First-principles data

We ran DFT-PBEsol on the Sr-Mg-Al compound Sr₂MgAl in R3m and found that its Debye characteristic temperature from elastic data is 200.9 K.
We ran r2SCAN+rVV10 on TiNiGe (titanium nickel germanide) in Pnma and found that its atomic volume is 14 A^3/atom.
When purple plague (Al₂Au) in Fm3̄m is calculated with SOGGA, the E_form is -0.4 eV per atom. In the lab, it shows a formation enthalpy of -30.2 kcal/mol (298 K).
When ScAlN2 in P3m1 is calculated with RS-DDH, the theoretical minimum direct band gap is 4.597 eV.
When Ba₂SrPbTe₄ (barium strontium lead telluride) in P2/m is calculated with SCAN, the atomic volume is 40 A^3/atom.
When Ba₂Br₅ (barium bromide) in Ibam is calculated with optPBE-vdW, the theoretical band gap is 0.0 eV.
We ran DFT-r2SCAN on K2MgGeCl6 in R-3 and found that its atomic volume is 26 A^3/atom.
When Na₂PtO₂ (sodium platinum oxide) in P3̄m1 is calculated with vdW-DF (remark: without LO-TO splitting), the highest Γ-point phonon frequency is 349 cm^-1.
We ran DFT (LDA) on scheelite-type YVO4 in I41/a and found that its theoretical minimum direct band gap is 2.831 eV. Experimentally, YVO4 (I41/amd) has a band gap of 3.7 eV (phosphor host, Eu activated).
We ran DFT-r2SCAN on the Y-Ni-Zn compound Y₂NiZn in Amm2 and found that its atomic volume is 22 A^3/atom.
When Tl₂O₂ClI in Pmm2 is calculated with PBEsol+D3, the density of electronic states g(E) within roughly 0.2 eV on either side of the Fermi level is 0.126 states/eV per atom.
When full-Heusler AlFe₂Nb is calculated with LC-ωPBE, the theoretical minimum direct band gap is 5.745 eV.
When HfAgGa2 in P4/mmm is calculated with DFT-PBEsol, the ab-plane electron-phonon resistivity at room temperature is 16.57 μΩ·cm, the c-axis resistivity due to electron-phonon scattering at room temperature is 10.88 μΩ·cm, the electron-phonon interaction constant lambda is 0.306 and the average distance an electron travels between collisions at room temperature is 10.99 nm.
We ran r2SCAN+rVV10+SOC on CdCu₂GeS₂Se₂ in C2 and found that its E_form is -0.5 eV per atom.
We ran DFT (LDA) on Hf2Ir2BiSb in P-4m2 and found that its atomic volume is 21 A^3/atom.
When H3OI in R3m is calculated with r2SCAN+rVV10 (remark: doubtful: it relaxed to a cell whose proportions differ from the given one's by over 8%), the atomic volume is 16 A^3/atom.
We ran DFT-HSE06 on NbTa2C2 in R-3m and found that its density of electronic states g(E) within roughly 0.2 eV on either side of the Fermi level is 0.235 states/eV per atom, its G_VRH is 190.0 GPa, its Hill Young's modulus EH is 467.9 GPa, its elastic stiffness constant C11 is 556.7 GPa, its elastic stiffness constant C12 is 126.6 GPa and its elastic stiffness constant C13 is 176.6 GPa.
When orthorhombic RuB₂ is calculated with HISS (remark: without LO-TO splitting), the highest Γ-point phonon frequency is 878 cm^-1.
When BaSrRu₄P₄ (barium strontium ruthenium phosphide) in Cmmm is calculated with r2SCAN+SOC, the density of electronic states g(E) within roughly 0.4 eV on either side of the Fermi level is 0.336 states/eV per atom.
We ran TM on Cu₂SiS₃ in Imm2 (at the lattice parameters of Cu₂GeS₃) and found that its theoretical band gap is 0.2 eV. In the lab, unstrained Cu2SiS3 (Cc) shows a band gap of 2.56 eV (powder).
We ran DFT-PBEsol on CuZnP₂O₇ in P1 and found that its me* is 2.11 m0.
We ran DFT-PBEsol on Cd2Hg2SeS2Te in Pm (-1% uniaxial strain along [010]) and found that its E_strained − E_unstrained is 0.388 meV per atom and its applied uniaxial stress (σ > 0 for tension) is -0.442 GPa.
We ran PET-MAD-S 1.6 (machine-learned potential) on the Bi-Pd-Rh compound Bi₈PdRh₃ in C2/m and found that its G_VRH is 8.08 GPa, its Hill Young's modulus EH is 22.64 GPa, its Γ-point frequency of the computational cell's topmost phonon branch is 127.1 cm^-1, its Poisson's ratio from the Hill-averaged bulk and shear moduli is 0.402, its polycrystalline longitudinal sound velocity is 2.068 km s⁻¹ and its transverse sound velocity vt of the polycrystalline aggregate is 0.839 km s⁻¹.
When ZnMgGe₂As₄ in Pc is calculated with SG4, the atomic volume is 23 A^3/atom.
When La₂ScAlO₆ (lanthanum scandium aluminum oxide) in R3̄ is calculated with PET-OMat-S (machine-learned potential), the K0 is 166 GPa.
When TaPt₆Si₄ (tantalum platinum silicide) in P6̄m2 is calculated with PET-OMat-S (machine-learned potential), the atomic volume is 15 A^3/atom.
When α-KrF₂ in I4/mmm is calculated with r2SCAN+rVV10, the atomic volume is 17 A^3/atom.
We ran vdW-DF3-opt1 on PbI2 in Pnma and found that its theoretical band gap is 2.2 eV. As measured, PbI2 (P-3m1) has a band gap of 2.32 eV (298 K, direct).
When Al₅P₃O₃ in Pmm2 is calculated with DFT-r2SCAN (remark: without LO-TO splitting), the highest Γ-point phonon frequency is 1083 cm^-1.
We ran LC-ωPBE on CuAu-ordered InCuS₂ (+3% equibiaxial strain in (110), other strain components zero) and found that its theoretical band gap is 6.1 eV. In the lab, unstrained InCuS2 (I-42d) shows a band gap of 1.56 eV.
When Mg3ZnO4 in C2/m (-0.8% biaxial strain in the (010) plane) is calculated with mBJ, the theoretical band gap is 5.3 eV.
When Mg2PH in R-3m is calculated with HSE12, the theoretical minimum direct band gap is 3.857 eV.